Calculations on Mn at the Mg position (site 3 of 3) in Mg5Ag6Al in No. 12 (substituted fraction x = 1/10) with r²SCAN yield a lattice parameter a of 7.997 angstrom, a unit-cell parameter b of 13.90 angstrom, a lattice parameter c of 4.635 angstrom, an average of the 14 shortest interatomic distances from the doping site of 3.017 angstrom and a change in cell volume per atom of -0.632 %.
Calculations on Cd at the Zn position in Ti2Ir2Co2ZnIn in No. 115 (substituted fraction x = 1/4) with r²SCAN yield a lattice parameter a of 4.338 angstrom, a lattice parameter c of 6.129 angstrom, an average of the 8 shortest interatomic distances from the doping site of 2.690 angstrom and a change in cell volume per atom of 1.393 %.
Calculations on Ge at the Sb position in Sr3BSbO3 in No. 194 (substituted fraction x = 1/6) with r²SCAN yield a lattice parameter a of 5.335 angstrom, a lattice parameter c of 13.67 angstrom, an average of the 8 shortest interatomic distances from the doping site of 3.403 angstrom and a change in cell volume per atom of -0.406 %.
With GGA-PBEsol, we obtain for AgCuS in No. 63 a lattice parameter a of 3.895 angstrom, a unit-cell parameter b of 6.723 angstrom and a lattice parameter c of 8.077 angstrom. In experiments on AgCuS (Cmcm), a = 4.06, b = 6.66, c = 7.99 Å (diffraction, on the paper's own axes).
With HSE, we obtain for Ba4SiCl4 in No. 12 a lattice parameter a of 15.74 angstrom, a unit-cell parameter b of 4.734 angstrom, a lattice parameter c of 11.58 angstrom, a calculated density of 3.261 g/cm3, an average nearest-neighbour interatomic distance of 3.185 angstrom and a β angle of the conventional unit cell of 121.9 °.
With HSE, we obtain for melilite-type Ba2CuGe2O7 a lattice parameter a of 8.499 angstrom, a lattice parameter c of 5.454 angstrom, a calculated density of 5.019 g/cm3, an average nearest-neighbour interatomic distance of 1.916 angstrom and a shortest nearest-neighbor distance of 1.723 angstrom. Measurements on it find a = 8.466, c = 5.445 Å (tetragonal, non-centrosymmetric, X-ray diffraction).
With r²SCAN, we obtain for Cu at the Au position in Au12Ge in No. 204 (substituted fraction x = 1/24) a lattice parameter a of 7.719 angstrom, an average of the 11 shortest interatomic distances from the doping site of 2.816 angstrom and a change in cell volume per atom of -1.126 %.
Calculations on C substituting for N (next to 1 In and 5 Sc) in Y2Sc3In2N7 in I4mm (7.14% C) with r²SCAN yield a lattice parameter a of 3.328 angstrom, a lattice parameter c of 32.60 angstrom, an average of the 6 shortest interatomic distances from the doping site of 2.322 angstrom and a change in cell volume per atom of 0.757 %.
With GGA-PBEsol, we obtain for KNaSmTaO5 in P4/nmm a lattice parameter a of 5.656 angstrom and a lattice parameter c of 8.242 angstrom.
With r²SCAN, we obtain for HfTa2V3C6 in No. 99 a lattice parameter a of 3.095 angstrom and a lattice parameter c of 12.99 angstrom.
Calculations on Au at the Mg position in Mg2Y3Al in No. 164 (substituted fraction x = 1/12) with r²SCAN yield a lattice parameter a of 5.259 angstrom, a lattice parameter c of 6.450 angstrom, an average of the 14 shortest interatomic distances from the doping site of 3.426 angstrom and a change in cell volume per atom of -0.998 %.
Calculations on Ge at the In position in Ce2Pd2In in No. 127 (substituted fraction x = 1/6) with GGA-PBEsol yield a lattice parameter a of 7.630 angstrom, a lattice parameter c of 3.774 angstrom, an average of the 14 shortest interatomic distances from the doping site of 3.306 angstrom and a change in cell volume per atom of -1.006 %.
Calculations on a sheet of Sb4Se3Te3 with r²SCAN yield a lattice parameter a of 4.165 angstrom, a unit-cell parameter b of 7.212 angstrom and a z_max − z_min of the atomic positions of 7.151 angstrom.
With GGA-PBEsol, we obtain for a (11-20) slab of Li2TlAsI6 (ca. 11 Å thick, in the ordered crystal's own setting) a lattice parameter a of 8.984 angstrom, a unit-cell parameter b of 11.52 angstrom, an average nearest-neighbour interatomic distance of 2.840 angstrom and a z_max − z_min of the atomic positions of 10.04 angstrom.
With GGA-PBEsol, we obtain for Dy at the Gd position in orthorhombic GdAlO3 (doped with 25% dysprosium) a lattice parameter a of 5.312 angstrom, a unit-cell parameter b of 7.415 angstrom, a lattice parameter c of 5.217 angstrom, an average of the 8 shortest interatomic distances from the doping site of 2.418 angstrom and a change in cell volume per atom of -0.340 %.
With GGA-PBEsol, we obtain for KSb in P21/c a lattice parameter a of 7.135 angstrom, a unit-cell parameter b of 6.961 angstrom and a lattice parameter c of 13.32 angstrom. In the lab, it shows a = 7.156, b = 6.917, c = 13.355 Å (diffraction, on the paper's own axes).
Calculations on β-Ta2N with r²SCAN yield a lattice parameter a of 5.292 angstrom and a lattice parameter c of 4.929 angstrom. In the lab, it shows a = 5.285, c = 4.919 Å.
With GGA-PBEsol, we obtain for HfNb2Fe9 in R-3m a lattice parameter a of 4.715 angstrom and a lattice parameter c of 23.02 angstrom.
With r²SCAN, we obtain for WMoRh2 in No. 25 a lattice parameter a of 2.738 angstrom, a unit-cell parameter b of 4.415 angstrom and a lattice parameter c of 4.813 angstrom.
With r²SCAN, we obtain for TaWN2 in No. 156 a lattice parameter a of 3.038 angstrom, a lattice parameter c of 12.38 angstrom, a calculated density of 13.19 g/cm3, an average nearest-neighbour interatomic distance of 1.964 angstrom and a shortest nearest-neighbor distance of 1.947 angstrom.
With r²SCAN, we obtain for Ag at the In position in TiAl3-type Pd3In in No. 139 (substituted fraction x = 1/8) a lattice parameter a of 4.111 angstrom, a lattice parameter c of 7.537 angstrom, an average of the 12 shortest interatomic distances from the doping site of 2.827 angstrom and a change in cell volume per atom of -0.404 %.
With r²SCAN, we obtain for LaYAuZn in No. 216 a lattice parameter a of 7.364 angstrom.
With r²SCAN, we obtain for open-framework Si (Si24) a lattice parameter a of 3.829 angstrom, a unit-cell parameter b of 10.72 angstrom and a lattice parameter c of 12.69 angstrom. Measurements on it find a = 3.815, b = 10.684, c = 12.628 Å (single crystal, 100 K, single-crystal X-ray diffraction, on the paper's own axes).
Calculations on InGa3Al4As8 in No. 5 with r²SCAN yield a lattice parameter a of 11.45 angstrom, a unit-cell parameter b of 11.46 angstrom and a lattice parameter c of 8.096 angstrom.